{"compound": "cubic Li2AgSn", "space_group": "F-43m", "method": "PBEsol", "compression modulus [GPa]": 54}
{"compound": "hexagonal TiTaN2", "space_group": "P-6m2", "system": "on the lattice of HfTaN2", "method": "PBE", "average DOS within approximately ±0.2 eV of the Fermi level [states/eV per atom]": 0.510, "mean Fermi speed [10⁵ m/s]": 3.361}
{"compound": "tetragonal Na2HgO2", "space_group": "I4/mmm", "method": "PBE", "conduction-band effective mass [m0]": 0.53}
{"compound": "CaC2-type strontium dicarbide", "system": "-1% uniaxial strain along [110]", "method": "PBE", "V/N [Å³ per atom]": 19.2, "experiment": "unstrained SrC2 (I4/mmm): volume = 19.09 Å³/atom (diffraction)"}
{"compound": "tetragonal BaMg4", "space_group": "I4/mmm", "method": "RPBE", "E_form [eV atom⁻¹]": 0.01}
{"compound": "tetragonal AlGa2P2As", "space_group": "I-4m2", "method": "PBE+D3(BJ)", "remark": "doubtful", "conduction-band effective mass [m0]": 0.16}
{"compound": "cubic ordered MgSe0.75S0.25", "space_group": "Pm-3m", "method": "PBE", "excess enthalpy over a mechanical mixture of Fm-3m MgS and Fm-3m MgSe [meV per atom]": 16.17}
{"compound": "trigonal Ru2Pt", "space_group": "P-3m1", "method": "PBEsol", "V/N [Å³ per atom]": 13.9}
{"compound": "AgI", "space_group": "Fm-3m", "method": "PBE0", "calculated direct gap E_g,dir [eV]": 3.926, "experiment": "AgI (wurtzite, P63mc): band gap = 2.8 eV (300 K)"}
{"compound": "YRu2Si2", "space_group": "I4/mmm", "method": "PET-OMAD-S (machine-learned potential)", "V/N [Å³ per atom]": 16.2}
{"compound": "HgF2", "space_group": "Fm-3m", "method": "PBEsol", "unit-cell parameter a [Å]": 5.546, "calculated density [g/cm3]": 9.291, "average nearest-neighbor distance [Å]": 2.401, "experiment": "a = 5.54 Å (fluorite type)"}
{"compound": "GaAlN2", "space_group": "P3m1", "system": "+2% biaxial strain in the (11-20) plane", "method": "GW (G0W0 from PBE)", "calculated direct gap E_g,dir [eV]": 3.839}